DFT results

- Mg3Cu12Si4 (I-43d): a learned potential, on a structure that the potential relaxed and DFT didn't volume of the MLFF-optimized structure without DFT optimization 12.81 Å^3/atom, E_f (MLIP energy and geometry, not DFT-relaxed) -0.050 eV/atom, MLIP energy above competing phases (MLIP-relaxed structure, no DFT relaxation) 90 meV atom⁻¹
- cubic Pd3MgB (No. 198): a learned potential, on a structure that the potential relaxed and DFT didn't volume of the MLFF-optimized structure without DFT optimization 15.04 Å^3/atom, E_f (MLIP energy and geometry, not DFT-relaxed) -0.361 eV/atom, MLIP energy above competing phases (MLIP-relaxed structure, no DFT relaxation) 197 meV atom⁻¹
- LiSi3B6 (Cmce): a learned potential, on a structure that the potential relaxed and DFT didn't volume of the MLFF-optimized structure without DFT optimization 10.94 Å^3/atom, E_f (MLIP energy and geometry, not DFT-relaxed) -0.143 eV/atom, MLIP energy above competing phases (MLIP-relaxed structure, no DFT relaxation) 33 meV atom⁻¹
- cubic AgRh4As12 (No. 204): a learned potential, on a structure that the potential relaxed and DFT didn't volume of the MLFF-optimized structure without DFT optimization 17.84 Å^3/atom, E_f (MLIP energy and geometry, not DFT-relaxed) -0.408 eV/atom, MLIP energy above competing phases (MLIP-relaxed structure, no DFT relaxation) 64 meV atom⁻¹
- cubic Rh2Te (No. 225): a learned potential, on a structure that the potential relaxed and DFT didn't volume of the MLFF-optimized structure without DFT optimization 17.80 Å^3/atom, E_f (MLIP energy and geometry, not DFT-relaxed) -0.184 eV/atom, MLIP energy above competing phases (MLIP-relaxed structure, no DFT relaxation) 85 meV atom⁻¹
- tetragonal Bi2Nd6O7 (No. 115): a learned potential, on a structure that the potential relaxed and DFT didn't volume of the MLFF-optimized structure without DFT optimization 19.82 Å^3/atom, E_f (MLIP energy and geometry, not DFT-relaxed) -3.128 eV/atom, MLIP energy above competing phases (MLIP-relaxed structure, no DFT relaxation) 52 meV atom⁻¹
- tetragonal Au2Ca2Na (No. 127): a learned potential, on a structure that the potential relaxed and DFT didn't volume of the MLFF-optimized structure without DFT optimization 25.49 Å^3/atom, E_f (MLIP energy and geometry, not DFT-relaxed) -0.536 eV/atom, MLIP energy above competing phases (MLIP-relaxed structure, no DFT relaxation) 37 meV atom⁻¹
- hexagonal Al6RuGe2 (No. 189): a learned potential, on a structure that the potential relaxed and DFT didn't volume of the MLFF-optimized structure without DFT optimization 16.38 Å^3/atom, E_f (MLIP energy and geometry, not DFT-relaxed) -0.205 eV/atom, MLIP energy above competing phases (MLIP-relaxed structure, no DFT relaxation) 57 meV atom⁻¹
- tetragonal RhNiLaBaC4 (No. 76): a learned potential, on a structure that the potential relaxed and DFT didn't volume of the MLFF-optimized structure without DFT optimization 15.09 Å^3/atom, E_f (MLIP energy and geometry, not DFT-relaxed) -0.234 eV/atom, MLIP energy above competing phases (MLIP-relaxed structure, no DFT relaxation) 77 meV atom⁻¹
- trigonal Sn2InAsTe2 (No. 164): a learned potential, on a structure that the potential relaxed and DFT didn't volume of the MLFF-optimized structure without DFT optimization 27.56 Å^3/atom, E_f (MLIP energy and geometry, not DFT-relaxed) -0.239 eV/atom, MLIP energy above competing phases (MLIP-relaxed structure, no DFT relaxation) 81 meV atom⁻¹
- cubic W3Hf (No. 225): a learned potential, on a structure that the potential relaxed and DFT didn't volume of the MLFF-optimized structure without DFT optimization 16.77 Å^3/atom, E_f (MLIP energy and geometry, not DFT-relaxed) 0.065 eV/atom, MLIP energy above competing phases (MLIP-relaxed structure, no DFT relaxation) 169 meV atom⁻¹
- hexagonal Cu3Pt2 (No. 194): a learned potential, on a structure that the potential relaxed and DFT didn't volume of the MLFF-optimized structure without DFT optimization 13.14 Å^3/atom, E_f (MLIP energy and geometry, not DFT-relaxed) -0.130 eV/atom, MLIP energy above competing phases (MLIP-relaxed structure, no DFT relaxation) 35 meV atom⁻¹
- LiPd2Ag2 (P63/mmc): a learned potential, on a structure that the potential relaxed and DFT didn't volume of the MLFF-optimized structure without DFT optimization 14.94 Å^3/atom, E_f (MLIP energy and geometry, not DFT-relaxed) -0.176 eV/atom, MLIP energy above competing phases (MLIP-relaxed structure, no DFT relaxation) 34 meV atom⁻¹
- rhombohedral FeCo3NaGe6Te6 (No. 148): a learned potential, on a structure that the potential relaxed and DFT didn't volume of the MLFF-optimized structure without DFT optimization 19.70 Å^3/atom, E_f (MLIP energy and geometry, not DFT-relaxed) -0.226 eV/atom, MLIP energy above competing phases (MLIP-relaxed structure, no DFT relaxation) 71 meV atom⁻¹
- orthorhombic ruthenium ditelluride (No. 62): a learned potential, on a structure that the potential relaxed and DFT didn't volume of the MLFF-optimized structure without DFT optimization 22.85 Å^3/atom, E_f (MLIP energy and geometry, not DFT-relaxed) -0.359 eV/atom, MLIP energy above competing phases (MLIP-relaxed structure, no DFT relaxation) 87 meV atom⁻¹; vs lab value: RuTe2 (Pa-3): formation enthalpy -121.1 kJ/mol (powder, 298.15 K, Knudsen effusion mass spectrometry at 860-1030 K); RuTe2 (Pnnm): volume 22.66 Å³/atom (diffraction)
- Hg3Ga2S2Cl4 (C2/m): a learned potential, on a structure that the potential relaxed and DFT didn't volume of the MLFF-optimized structure without DFT optimization 25.23 Å^3/atom, E_f (MLIP energy and geometry, not DFT-relaxed) -0.881 eV/atom, MLIP energy above competing phases (MLIP-relaxed structure, no DFT relaxation) -15 meV atom⁻¹